Simulation summary

According to DFT (PBE), KSbS2 (001) [C2/c] (t_film = 11.9 Å) has a nearest-neighbor distance averaged over all atoms of 2.630 angstrom, a slab thickness between the outermost nuclei of 9.249 angstrom and a separation of the closest pair of atoms of 2.368 angstrom.

At the PET-OMAD-S (machine-learned potential) level, MgSnS2 [P4/mmm] shows an enthalpy of formation of -0.9 eV atom⁻¹.

At the DFT-LDA level, a neutral Rb_i center in RbLi2CaSe4 [Cm] (supercell size: 32 atoms) shows a maximum displacement of a host atom from its unrelaxed position of 0.291 angstrom.

At the revTPSS level, Sn substituting for In in InBSb2 [P-4m2] (1 in 8) (remark: doubtful: it includes the strain energy of another functional's geometry) shows a substitution energy E_sub of 0.4 eV.

At the r2SCAN+D3(BJ) level, the (100) surface of CaBe2Ge2 [P4/nmm] (8.1 Å film) shows a work function φ of 4.1 eV.

According to PET-MAD-S 1.6 (machine-learned potential), Al6SbP2As3 [P31m] has a Hill-averaged shear modulus GH of 39.88 GPa, a Hill Young's modulus EH of 100.2 GPa, a highest phonon frequency at q = 0 for the cell used in the calculation of 417.2 1/cm, an enthalpy of mixing ΔH_mix from the P3m1 end members Al2PAs and Al2SbAs of 1.856 meV per atom, a νH of 0.256 and a Vickers hardness HV from an empirical formula of 6.021 GPa.

At the AM05 level, a sheet of ZrNCl shows an IP of 6.6 eV.

At the DFT (PBEsol) level, ScAl [R-3m] (under +4.5% of biaxial strain in the (111) plane) shows a unit-cell edge length a of 4.943 angstrom and a cell parameter along the c axis of 5.762 angstrom.

In experiments on CsI (Pm-3m), the volume is 47.62 Å³/atom (diffraction). At the MACE-MPA-0 (machine-learned potential) level, CsI [Fm-3m] shows a mean atomic volume of 58 A^3/atom.

According to r2SCAN meta-GGA, Au2O3 (010) [Fdd2] (t_film = 9.6 Å) has an E_surf of 1.4 J/m2.

According to HSE06@PBE, Al6As5P (010) [Cm] (t_film = 18.1 Å) has a theoretical direct gap Eg,dir of 2.220 eV.

At the RPBE level, CaHfIrZn [F-43m] shows a near-Fermi-level density of states (DOS, window half-width ≈ 0.2 eV) of 0.548 states/eV per atom and a mean Fermi velocity ⟨vF⟩ of 5.451 10⁵ m/s.

According to DFT-LDA, LuTiB4 [Immm] (remark: doubtful: it includes the strain energy of another functional's geometry) has an enthalpy of formation of -0.9 eV atom⁻¹.

According to DFT (PBE), SnS2 (110) [Pa-3] (t_film = 6.8 Å) has a nearest-neighbor distance averaged over all atoms of 2.411 angstrom, a slab thickness between the outermost nuclei of 6.909 angstrom and a separation of the closest pair of atoms of 2.033 angstrom.

At the DFT (PBE) level, Sr2HfSnO6 [Pmna] shows an effective mass of electrons of 0.39 mₑ.

At the PBE+D3(BJ) level, GaAlSb2 (11-20) [R3m] (t_film = 8.7 Å) (remark: doubtful: it includes the strain energy of another functional's geometry) shows an E_surf of 0.7 J/m2.

According to DFT (PBE), an O_N center (next to 2 Al and 4 In) in Sc2In2AlN5 [Imm2] (x_O = 10%) has a unit-cell edge length a of 3.193 angstrom, a b-axis length of 4.512 angstrom, a cell parameter along the c axis of 16.47 angstrom, a mean dopant–neighbour distance over the 6 closest atoms of 2.381 angstrom and a relative variation of the volume per atom of 2.261 %.

According to DFT (PBEsol), ZnSiP2 (11-20) [R3m] (t_film = 7.5 Å) has an E_surf of 0.7 J/m2.

At the DFT-LDA level, a 2D slab of InGa3Se4 [Cm] (2 ML) (remark: doubtful) shows an IP of 5.8 eV.

According to DFT (PBEsol), W3Mo (010) [P2_1/m] (t_film = 4.4 Å) has a theoretical energy gap of 0.0 eV.

At the SCAN level, GaAlNP (11-20) [P3m1] (t_film = 7.0 Å) shows a CBM depth below vacuum of 3.7 eV.

According to DFT (PBEsol), Sc2GaAlN4 [P4/mmm] (remark: without LO-TO splitting) has an ω_max(Γ) of 726 1/cm.

According to r2SCAN meta-GGA, Bi substituting for Sn in SnSi3 [P-4m2] (10% Bi) has a unit-cell edge length a of 4.044 angstrom, a cell parameter along the c axis of 5.737 angstrom, a mean dopant–neighbour distance over the 4 closest atoms of 2.668 angstrom and a relative variation of the volume per atom of 0.281 %.

According to HSE06@PBE, the (100) surface of GaAlN2 [Pmn21] (7.9 Å film) has a CBM depth below vacuum of 3.3 eV.